Simulation summary

KYS2 (space group P-3m1, trigonal), fixed KBiS2 cell by SCAN → theoretical band gap 2.96 eV [lab value: KYS2 (R-3m): band gap 4.01 eV (doped, band edge in photoluminescence excitation)]
HfSSe (space group P21/m) by HSE06 → theoretical band gap 1.43 eV
ScMoN3 (space group Cmcm, orthorhombic) by M06-SX → theoretical band gap 1.66 eV
MgZnO2 (space group I41/amd), -2.25% biaxial strain in the (001) plane by r2SCAN → theoretical band gap 2.45 eV [lab value: MgZnO2 (alloy, P63mc): band gap 4.5 eV (film)]